Simulation summary

Q: What does r2SCAN meta-GGA give for Fe2ZrSi2 (I4/mmm, no. 139)?
A: The cell volume per atom is 14 Å³/atom.

Q: What does r2SCAN+rVV10 give for NbS2Br2 (C2/m, no. 12)?
A: The cell volume per atom is 24 Å³/atom.

Q: What does r2SCAN+rVV10 give for MoThSi2 (Pnma, no. 62)?
A: The cell volume per atom is 19 Å³/atom.

Q: What does r2SCAN+U+rVV10 give for Ni7GeO16 (P-3m1, no. 164)?
A: The cell volume per atom is 10 Å³/atom.

Task: estimate the r2SCAN+rVV10 result for Ta4Ba5O15 (P-3m1, no. 164).
Answer: cell volume per atom 14 Å³/atom
Experimentally, Ta4Ba5O15 (P-3m1) has a volume of 14.23 Å³/atom (diffraction).

Q: What does r2SCAN meta-GGA give for Ca2AsBr (R-3m, no. 166)?
A: The cell volume per atom is 28 Å³/atom.

Task: estimate the DFT-LDA result for CoSbSe (P2/m, no. 10).
Answer: cell volume per atom 18 Å³/atom

Q: What does r2SCAN meta-GGA give for AlTiHf (P6_3/mmc, no. 194)?
A: The cell volume per atom is 18 Å³/atom.